Computed values

PrNiIn3Sn [Cmcm] was studied in GGA-PBE, where its a-axis lattice constant equals 4.525 Å, its unit-cell edge length b equals 16.88 Å and its c-axis lattice parameter equals 7.358 Å.
Cs2SnBrI5 [I4mm, no. 107] was studied in PW91 (remark: doubtful: it includes the strain energy of another functional's geometry), where its E_f equals -1.10 eV/atom.
Within LDA, Ti6AlSiC4 [P-6m2, no. 187] (remark: doubtful: it includes the strain energy of another functional's geometry) is found to have an E_f of -0.88 eV/atom.
Within PET-OMAD-S (machine-learned potential), LiMg14SbO16 [P4/mmm] (-0.75% biaxial strain in the (110) plane) is found to have a mean atomic volume of 9.7 Å³ per atom.
LaZn3PAs2 [P-6m2, no. 187] was studied in PET-MAD-S 1.6 (machine-learned potential), where its E_f equals -0.46 eV/atom.
Within GW (G₀W₀@PBE), Al4P3As [Amm2] is found to have a theoretical lowest direct band-gap energy E_dir of 2.175 eV.
MoP [P-6m2] (+3.38% shear strain between [1-100] and [11-20]) was studied in GGA-PBE, where its lowest zone-centre optic mode frequency (negative when imaginary) equals 392.5 cm-1.
ScInN2 [C2/m, no. 12] (ε_biax = +1.6% in the (001) plane, all other strains zero) was studied in GGA-PBEsol, where its elastic strain energy equals 8.387 meV atom⁻¹ and its average in-plane stress (σxx + σyy)/2 (tensile > 0) equals 7.098 GPa.
Within GGA-PBE, ScAlN2 [P4/mmm, no. 123] is found to have a mean atomic volume of 10.2 Å³ per atom.
Within GGA-PBE, L10 NiFe (P4/mmm before relaxation) is found to have a N(E) within ~0.2 eV of EF of 0.614 states/eV per atom, an average vF of 4.614 10⁵ m/s, a spin polarization around the Fermi energy of -28.63 % and a largest local spin magnetic moment μ_spin of 2.559 μ_B. When NiFe (alloy, Fm-3m) is measured, the ordered moment is 2.6 μB (for Fe, neutron diffuse scattering).
A two-dimensional (2D) nanosheet of BiSbS3 (ΔL/L0 = +1.5% along the in-plane direction orthogonal to a shortest lattice vector, other dimensions clamped) was studied in LDA, where its elastic strain energy equals 1.515 meV atom⁻¹ and its σ2D (uniaxial, tensile positive) equals 1.219 N/m.
Within GGA-PBE, Zn2SnGeO6 [R3, no. 146] (+1% (0001) biaxial strain) is found to have a mean atomic volume of 11.2 Å³ per atom.
Within HSE06@PBE, CsCdClI2 [Pmmm, no. 47] is found to have a theoretical bandgap of 2.52 eV.
Within PBE+D3(BJ), gallium arsenide (uniaxial [110] strain of +1%) is found to have a mean atomic volume of 23.0 Å³ per atom. In the lab, unstrained GaAs (F-43m) shows a volume of 22.59 Å³/atom (diffraction).
Within MACE-MPA-0 (machine-learned potential), MnFePtNi9 [P4mm, no. 99] is found to have an E_f of -0.09 eV/atom.
Cs6MnGe2O8 [P-1] was studied in PBE+U, where its a-axis lattice constant equals 7.096 Å, its unit-cell edge length b equals 7.486 Å and its c-axis lattice parameter equals 8.423 Å.